crystal, space group, case, functional, result, experimental value
ZrNb3C3, R3m, -, r²SCAN, unit-cell parameter a 3.179 Å; c lattice constant 31.22 Å; theoretical density 7.401 g/cc; average nearest-neighbor distance ⟨d_NN⟩ 2.220 Å; minimum distance from Zr to its nearest neighbors 2.276 Å; longest center-to-vertex distance in the Zr coordination polyhedron 2.276 Å, -
Y2IrNi3, R-3m, -, r²SCAN, unit-cell parameter a 5.044 Å; c lattice constant 12.87 Å; theoretical density 9.591 g/cc; average nearest-neighbor distance ⟨d_NN⟩ 2.682 Å, -
HgTe, P3221, -, HSE06, unit-cell parameter a 4.724 Å; c lattice constant 10.34 Å; theoretical density 8.180 g/cc; average nearest-neighbor distance ⟨d_NN⟩ 2.695 Å; minimum distance from Hg to its nearest neighbors 2.695 Å; longest center-to-vertex distance in the Hg coordination polyhedron 2.695 Å, HgTe (F-43m): density 8.2 g/cm³ (300 K)
ordered InP0.8As0.2, I-4m2, -, r²SCAN, unit-cell parameter a 4.207 Å; c lattice constant 29.70 Å; theoretical density 4.883 g/cc; average nearest-neighbor distance ⟨d_NN⟩ 2.569 Å, -
half-Heusler YPtSb, -, -2.25% uniaxial strain along [111], r²SCAN, unit-cell parameter a 6.565 Å; theoretical density 9.529 g/cc; average nearest-neighbor distance ⟨d_NN⟩ 2.799 Å; minimum distance from Y to its nearest neighbors 2.816 Å; longest center-to-vertex distance in the Y coordination polyhedron 2.852 Å; ⟨ε_⊥⟩ 0.669 %, unstrained YPtSb (F-43m): a = 6.516 Å (diffraction)
Sr2WO5, C2/c, +1.2% biaxial strain in the (001) plane, HSE06, unit-cell parameter a 11.51 Å; lattice constant b 5.769 Å; c lattice constant 7.701 Å; theoretical density 6.076 g/cc; average nearest-neighbor distance ⟨d_NN⟩ 2.056 Å; minimum distance from W to its nearest neighbors 1.906 Å, -
InBSb2, P-4m2, -, PBEsol, unit-cell parameter a 4.053 Å; c lattice constant 6.172 Å; theoretical density 6.046 g/cc; average nearest-neighbor distance ⟨d_NN⟩ 2.463 Å; minimum distance from In to its nearest neighbors 2.755 Å; longest center-to-vertex distance in the In coordination polyhedron 2.755 Å, -
NbMo, Cmmm, -, r²SCAN, unit-cell parameter a 3.217 Å; lattice constant b 4.607 Å; c lattice constant 4.497 Å; theoretical density 9.411 g/cc; average nearest-neighbor distance ⟨d_NN⟩ 2.765 Å, -